DFT results

1. L12 MnPt3 (Pm-3m): r²SCAN net moment 1.15 μB per atom [lab value: saturation moment per atom 1.01 μB]
2. Sc4CrB3 (P63/mmc): PBE net moment 0.00 μB per atom
3. TiNiAl2 (I4/mmm): LDA net moment 0.00 μB per atom
4. CaFe2O4 (Pnma): PBE+U net moment 0.00 μB per atom
5. NiFe (Pm-3m), under 7.5 GPa pressure: LDA net moment 1.71 μB per atom [lab value: Fe0.5Ni0.5 (alloy, Fm-3m) at ambient pressure: saturation moment per atom 1.56 μB (single crystal, 300 K, disordered, volume magnetization)]
6. MnPtNi6 (P4/mmm): WC net moment 0.85 μB per atom
7. TiCl2 (Fm-3m): revPBE net moment 0.67 μB per atom
8. RuFe (Pm-3m): r²SCAN net moment 1.98 μB per atom